{"formula": "MgCdZn2Se4", "sg": "I-42m, no. 121", "xc": "r²SCAN", "Hill-averaged shear modulus GH [GPa]": 21.87, "Young's modulus E in the Hill approximation [GPa]": 58.23, "elastic tensor component C11 [GPa]": 73.54, "elastic tensor component C12 [GPa]": 48.40, "elastic tensor component C13 [GPa]": 48.75}
{"formula": "Mg4Pt3In", "sg": "P4/mmm, no. 123", "xc": "PET-OMat-S (machine-learned potential)", "remark": "without LO-TO splitting", "highest optical phonon frequency at Γ [cm-1]": 309}
{"formula": "Ni", "sg": "Fm-3m", "case": "+0.75% uniaxial strain along [111]", "xc": "PBEsol", "atomic volume [Å³/atom]": 10, "experimental value": "unstrained Ni (Fm-3m): volume 10.94 Å³/atom (293 K, diffraction)"}
{"formula": "D022-type trinickel aluminide", "xc": "HSE03", "atomic volume [Å³/atom]": 11}
{"formula": "FeCo2Ni", "sg": "I-4m2", "case": "+1.6% biaxial strain in the (001) plane", "xc": "r²SCAN", "magnetization M [μB per atom]": 1.8}
{"formula": "InGaAl2Sb4", "sg": "P222, no. 16", "xc": "OFR2", "DOS within ~0.2 eV of EF [states/eV per atom]": 0.368}
{"formula": "CrFePt6", "sg": "P4/mmm, no. 123", "xc": "vdW-DF-cx", "magnetization M [μB per atom]": 0.9}
{"formula": "Cs2TlRhF6", "sg": "Fm-3m", "xc": "LDA+U", "atomic volume [Å³/atom]": 18}
{"formula": "NpSi", "sg": "P21/m, no. 11", "case": "+1.5% biaxial strain parallel to (100)", "xc": "PBEsol", "DOS within ~0.4 eV of EF [states/eV per atom]": 2.288, "largest atomic spin magnetic moment [Bohr magnetons]": 3.080, "energy relative to the unstrained structure [meV per atom]": 6.314, "average in-plane stress (tensile positive) [GPa]": 3.057}
{"formula": "CaMn2NbO6", "sg": "P1", "xc": "r²SCAN+rVV10", "atomic volume [Å³/atom]": 12}
{"formula": "InGa2AlP2N2", "sg": "P2, no. 3", "case": "uniaxially strained by +1% along [010]", "xc": "PBEsol", "DOS within ~0.2 eV of EF [states/eV per atom]": 0.094, "energy relative to the unstrained structure [meV per atom]": 0.444, "uniaxial tensile stress (negative in compression) [GPa]": 0.864}
{"formula": "fergusonite YNbO4", "sg": "C2/c", "case": "+2.25% shear strain between [100] and [010]", "xc": "LDA", "average electron effective mass [m₀]": 1.22}
{"formula": "Hf2ZrCo3", "sg": "P4/mmm, no. 123", "xc": "HSE06", "calculated E_gap [eV]": 0.0}
{"formula": "GdSn", "sg": "Pm-3m", "xc": "PBEsol+U", "atomic volume [Å³/atom]": 27}
{"formula": "Sr2FeWSe6", "sg": "Fm-3m", "xc": "LDA", "remark": "doubtful: it includes the strain energy of another functional's geometry", "E_form [eV per atom]": -0.7}
{"formula": "xenon", "sg": "Im-3m, no. 229", "xc": "DSH", "calculated direct band gap [eV]": 10.31, "experimental value": "Xe (solid, Fm-3m): band gap 9.27 eV"}